When Hf (P63/mmc) is measured, the C33 is 196.9 GPa (single crystal, 300 K), the C44 is 55.7 GPa (hcp, 298 K) and the C66 is 57.2 GPa (hcp, single crystal, 73 K, contains 4.1 mass% Zr). PBE+D3 gives hcp hafnium a C33 of 206 GPa, a C44 of 54.3 GPa and a C66 of 59.0 GPa.
As measured, NaBiO3 (R-3) has a band gap of 2.6 eV. HSE06 gives ilmenite sodium bismuthate (based on the r2SCAN crystal structure) a calculated bandgap of 2.65 eV.
As measured, SbI3 (R-3) has a formation enthalpy of -100.5 kJ/mol (298 K). r2SCAN predicts that rhombohedral antimony triiodide (space group R-3, No. 148) has a ΔH_f of -0.39 eV/atom.
As measured, Ba2ZnWO6 (Fm-3m) has a volume of 13.37 Å³/atom (diffraction). HSE06 gives cubic double perovskite barium zinc tungstate a mean atomic volume of 13.4 Å³/atom.
As measured, Bi2MnTe4 (R-3m) has a band gap of 0.17 eV (single crystal, 30 K, infrared interband onset). optB86b-vdW gives rhombohedral Bi2MnTe4 (manganese bismuth telluride) (space group R-3m, No. 166) a calculated min. direct gap of 0.56 eV.
G0W0@HSE06 predicts that orthorhombic SrZrO3 (strontium zirconate) (space group Pnma, No. 62) (based on the r2SCAN crystal structure) has a calculated min. direct gap of 6.36 eV.
In the lab, Cr5TlSe8 (C2/m) shows a volume of 20.76 Å³/atom (diffraction). r2SCAN+D3 gives monoclinic Cr5TlSe8 (space group C2/m, No. 12) (remark: D3 may have made this false) a mean atomic volume of 21.3 Å³/atom.
As measured, Tm2S3 (cubic) has a band gap of 2.43 eV. CAM-B3LYP gives Tm2S3 (space group Ia-3) (on the r2SCAN structure) (remark: 4f levels left out) a calculated bandgap of 6.01 eV.
AM05 predicts that hexagonal Fe2(SeO3)3 (ferric selenite) (space group P6_3/m, No. 176) has a local spin moment on Fe of 3.60 Bohr magnetons.
Measurements on LaTi2Al20 (Fd-3m) find a volume of 17.52 Å³/atom (298 K, diffraction). HSEsol gives LaTi2Al20 (space group Fd-3m) a mean atomic volume of 16.9 Å³/atom.
In the lab, WO3 (P21/c) shows a formation enthalpy of -201.45 kcal/mol (298 K, yellow form). BEEF-vdW, with its ensemble's spread gives monoclinic tungsten trioxide (space group P2_1/c, No. 14) a ΔH_f of -2.15 eV/atom.
revPBE+D3 predicts that Co3O4 (space group Fd-3m) (remark: D3 may have made this false; the highest of several) has a zone-center LO phonon frequency of 609 cm^-1.
Experimentally, RbFeMo2O8 (P-3) has an ordered moment of 3.9 μB (for Fe). revPBE predicts that RbFeMo2O8 (space group P-3m1) has a local spin moment on Fe of 3.83 Bohr magnetons.
Experiment gives Ba(N3)2 (P21/m) a formation enthalpy of -5.3 kcal/mol. HSE06+D3 predicts that monoclinic Ba(N3)2 (barium azide) (space group P2_1/m, No. 11) has a ΔH_f of -0.19 eV/atom.
r2SCAN+D3 predicts that tetragonal In5RhCe (space group P4/mmm, No. 123) has a ΔH_f of -0.57 eV/atom.
When Li2MoO4 (R-3) is measured, a = 14.318, c = 9.576 Å (150 K, diffraction). revPBE predicts that phenakite-type lithium molybdate has a lattice parameter a of 14.743 Å and a c-axis lattice parameter of 9.834 Å.
Experiment gives Tm (P63/mmc) a shear modulus of 30.4 GPa, a Young's modulus of 74 GPa (hexagonal), a Poisson's ratio of 0.213 (hcp), a C11 of 92.5 GPa (ultrasonic velocities at room temperature) and a C12 of 33.5 GPa (ultrasonic velocities at room temperature). BLYP gives hcp thulium a G (polycrystalline average) of 28.2 GPa, an orientation-averaged Young's modulus of 69.7 GPa, a Poisson's ratio (polycrystalline average) of 0.235, a C11 of 80.5 GPa, a C12 of 25.4 GPa and a C13 of 24.0 GPa.
Measurements on KNiF3 (Pm-3m) find a bulk modulus of 85.07 GPa (perovskite, 298 K, adiabatic, ultrasonic pulse). BLYP gives perovskite KNiF3 (space group Pm-3m) a compression modulus of 71 GPa.
PBEsol gives orthorhombic OsNaO3 (space group Pnma, No. 62) (remark: in its own antiferromagnetic order) a net magnetic moment μ of 0.00 μ_B/atom.
As measured, Rh2S3 (Pbcn) has a formation enthalpy of -0.54 eV/atom (298 K, thermochemical tables). PET-OMATPES (a learned potential that was trained on r2SCAN), at its own relaxed structure and not DFT's gives bowieite (rhodium(III) sulfide) a ΔH_f of -0.61 eV/atom.
In the lab, Fe2SiO4 (Pnma) shows a volume of 10.94 Å³/atom (153 K, diffraction). r2SCAN+rVV10 gives alpha-iron orthosilicate a mean atomic volume of 10.7 Å³/atom.
In the lab, YAl3(BO3)4 (R32) shows a volume of 9.03 Å³/atom (diffraction). revTPSS gives huntite-type YAB a mean atomic volume of 9.1 Å³/atom.
In the lab, RbI (Fm-3m) shows a formation enthalpy of -334 kJ/mol (cubic, 298 K). rVV10 gives rock-salt RbI (space group Fm-3m) a ΔH_f of -1.52 eV/atom.
Measurements on FeS2 (Pa-3) find an electronic permittivity of 21.32 (infrared reflectivity oscillator fit). B3LYP predicts that pyrite iron disulfide has an ε_∞ of 9.41.
RPBE predicts that cubic V4GaSe8 has a local spin moment on V of 1.21 Bohr magnetons.
B3LYP gives cubic perovskite cesium calcium chloride (space group Pm-3m, No. 221) a calculated min. direct gap of 7.10 eV.
Experimentally, BiSCl (Pnma) has a formation enthalpy of -207.5 kJ/mol (powder, 298 K, decomposition pressure measurements). optB86b-vdW gives demicheleite-(Cl) (bismuth sulfochloride) (space group Pnma, No. 62) a ΔH_f of -0.79 eV/atom.
PET-MAD (a learned potential that was trained on r2SCAN), at its own relaxed structure and not DFT's predicts that hexagonal Pd2Ge has a mean atomic volume of 15.0 Å³/atom.
r2SCAN+rVV10 gives orthorhombic Ru3Ba4O10 (space group Cmce, No. 64) an atomisation energy per atom of 5.61 eV/atom.
optB86b-vdW predicts that C15 HfV2 (space group Fd-3m) has a local spin moment on V of 0.00 Bohr magnetons.
B3LYP predicts that wolframite-type magnesium tungstate has a highest Γ-point phonon frequency including LO-TO splitting of 921 cm^-1.
As measured, TiH2 (Fm-3m) has a = 4.432 Å (diffraction). LAK gives delta-TiH2 (space group Fm-3m) a lattice parameter a of 4.443 Å.